DFT results

r2SCAN gives tetragonal Al₃YN₄ (I4̄2m) a computed band gap of 3.0 eV.

r2SCAN predicts that zircon (ZrSiO₄) (+1.5% biaxial strain in the (110) plane) has a volume of 11 Å³ per atom. As measured, unstrained ZrSiO4 (I41/amd) has a volume of 10.88 Å³/atom (diffraction).

PBEsol predicts that triclinic HgMgSi₂As₃P (P1) has a volume of 23 Å³ per atom.

r2SCAN gives orthorhombic W₃Mo₂C₅ (Amm2) a density of 12.84 g/cm³, a mean distance to the nearest neighbour of 2.193 Å, a lattice constant a of 2.829 Å, a lattice constant b of 14.56 Å, a lattice constant c of 5.045 Å and a mean distance from the Mo site to its 6 nearest neighbours of 2.204 Å.

r2SCAN gives orthorhombic CuCs₂Fr₂Br₃ (Cmmm) a density of 4.163 g/cm³, a mean distance to the nearest neighbour of 3.684 Å, a lattice constant a of 10.46 Å, a lattice constant b of 14.85 Å, a lattice constant c of 5.211 Å and a mean distance from Fr to its 6 nearest neighbours of 3.699 Å.

r2SCAN predicts that orthorhombic PdTa₅ (Cmmm) has a computed band gap of 0.0 eV.

AM05 gives ZrMoV4 (F-43m) a density of states within about 0.2 eV of the Fermi level of 1.450 states/eV per atom.

LDA+U predicts that Gd3ZrO (P-4m2) (-4.5% uniaxial strain along [001]) has a net moment of 0.0 μB per atom.

BLYP predicts that tetragonal CuIr₂Ta (I4/mmm) (+0.8% biaxial strain in the (001) plane) has a density of states within about 0.2 eV of the Fermi level of 0.498 states/eV per atom, a mean Fermi velocity of 5.402 10⁵ m/s, an energy relative to the unstrained cell of 0.961 meV/atom and a mean in-plane stress, positive in tension of 1.387 GPa.

PBEsol predicts that antifluorite distrontium silicide (+1.6% biaxial strain in the (001) plane) has an energy relative to the unstrained cell of 3.607 meV/atom and a mean in-plane stress, positive in tension of 1.172 GPa.

PET-OMAD-S (machine-learned potential) gives tetragonal PbSiGe₆ (I4̄) (+3% biaxial strain in the (001) plane) (remark: without LO-TO splitting) a top optical phonon of 332 cm⁻¹.

LDA predicts that trigonal Al₃As₂Sb (P3m1) has a bulk modulus of 68 GPa.